First-principles data

r2SCAN+U run on delafossite CuRhO2 finished: volume per atom = 11.7 Å³/atom [experiment: volume 11.71 Å³/atom (diffraction)]
HSE06 run on NdBi3O4Cl4 in No. 25 finished: volume per atom = 19.6 Å³/atom